Calculated properties

r2SCAN+rVV10 gives trigonal Al2S2Se (P-3m1) a calculated smallest direct gap of 1.014 eV. PW91 predicts that cubic Pd (Im-3m) has a density of states within about 0.2 eV of the Fermi level of 1.347 states/eV per atom, a mean Fermi velocity of 4.463 10⁵ m/s and an energy relative to the fcc structure of 33.69 meV/atom. PBEsol gives monoclinic CoPtPdNi (Pm) (-0.5% biaxial strain in the (001) plane) a volume of 12.7 Å³/atom. MACE-MPA-0 (machine-learned potential) gives rhombohedral ThB2C (R-3m) an elastic constant C44 of 62.52 GPa, a Poisson's ratio (Hill average) of 0.298, a longitudinal speed of sound in a polycrystal of 5.977 km/s, a transverse speed of sound in a polycrystal of 3.204 km/s and an elastic Debye temperature of 458.6 K. r2SCAN predicts that orthorhombic Mn2NiAgAl4 (Pmmm) has a density of states within about 0.2 eV of the Fermi level of 0.445 states/eV per atom, a spin polarisation near the Fermi level of 4.41 % and a largest spin moment on one atom of 3.073 μB. PBE gives orthorhombic MnFe2Pt (Pmm2) (+3% biaxial strain in the (100) plane) a volume of 13.5 Å³/atom. PBEsol gives Mg3CTe (Pm-3m) (-0.8% biaxial strain in the (001) plane) a lowest optical phonon at the zone centre (negative if imaginary) of 117.8 cm⁻¹. PET-OMAD-S (machine-learned potential) gives trigonal GaY2N3 (P3m1) an elastic constant C44 of 46.96 GPa, a Poisson's ratio (Hill average) of 0.381, a longitudinal speed of sound in a polycrystal of 5.664 km/s, a transverse speed of sound in a polycrystal of 2.481 km/s and an elastic Debye temperature of 333.5 K. HSE06@PBE predicts that monoclinic ordered Mg0.25Cd0.5Zn0.25S (Pm) (+2.4% biaxial strain in the (001) plane, other dimensions held) has a calculated band gap of 2.54 eV. PBEsol gives hexagonal AlZr (P-6m2) a density of states within about 0.2 eV of the Fermi level of 1.108 states/eV per atom. PBEsol gives trigonal Ru2NiGe2Si (P3m1) a volume of 12.9 Å³/atom. PET-OMat-S (machine-learned potential) gives monoclinic ScInBN3 (C2/m) (remark: without LO-TO splitting) a highest zone-center phonon frequency of 1772 cm-1. PET-MAD-S 1.6 (machine-learned potential) gives α-LiFeO2-type LiInO2 (-3.6% biaxial strain in the (001) plane) (remark: without LO-TO splitting) a highest zone-center phonon frequency of 668 cm-1. HSE06 gives trigonal Se (P3121) (-0.75% biaxial strain in the (0001) plane) a calculated smallest direct gap of 1.105 eV. As measured, unstrained Se (P3221) has a smallest direct gap of 1.95 eV (at an unstated temperature). PBE+D3(BJ) predicts that trigonal WVS2Se2 (P3m1) has a net magnetic moment of 0.13 μB/atom. PBE gives HfWS5 (Pmn21) (at 2.5 GPa) a lattice constant a of 4.615 Å, a lattice constant b of 4.843 Å, a lattice constant c of 15.95 Å, a density of 4.869 g/cm³, a mean distance to the nearest neighbour of 2.309 Å and a mean distance from the S site to its first shell of neighbours of 2.389 Å. PBE predicts that Sn3SSeTe (Cm) has a density of 5.538 g/cm³, a mean distance to the nearest neighbour of 2.856 Å, a lattice constant a of 18.87 Å, a lattice constant b of 4.310 Å, a lattice constant c of 4.473 Å and a β of the conventional cell of 101.4 °. RPBE gives bcc Co a volume of 11.5 Å³/atom. In the lab, Co (Fm-3m) shows a volume of 11.13 Å³/atom (291 K, diffraction). PBEsol gives rhombohedral CsLaCl4 (R-3m) (at 6 GPa) a volume of 27.6 Å³/atom. revPBE predicts that cubic Li3In (Fm-3m) has a density of states within about 0.2 eV of the Fermi level of 0.399 states/eV per atom and a mean Fermi velocity of 8.496 10⁵ m/s. HSE06 predicts that orthorhombic ordered AlSb0.5As0.5 (Ima2) has a calculated band gap of 1.22 eV. revPBE+D3(BJ) gives cubic Li3Bi a lowest optical phonon at the zone centre (negative if imaginary) of 224.4 cm⁻¹. r2SCAN predicts that rhombohedral NaAsNCl (R3m) has a hole mass (harmonic mean over directions) of 0.703 m_e. PBE gives tetragonal NaCuTe (P4/nmm) a lattice constant a of 4.409 Å, a lattice constant c of 7.149 Å, a density of 5.117 g/cm³ and a mean distance to the nearest neighbour of 2.878 Å. Experimentally, it has a = 4.38, c = 7.11 Å (diffraction).